DFT results

Calculations on anatase (TiO2) ((001) in-plane biaxial strain of +3%) with GFN1-xTB (tight binding) (remark: without LO-TO splitting) yield a highest phonon wavenumber at q = 0 (without LO–TO splitting) of 478 cm-1. As measured, unstrained TiO2 (anatase, I41/amd) has a highest zone-centre phonon of 639 cm⁻¹ (powder, Raman).

With PET-MAD-S 1.6 (machine-learned potential), we obtain for cubic Na3SbS4 an E_form of -0.96 eV per atom.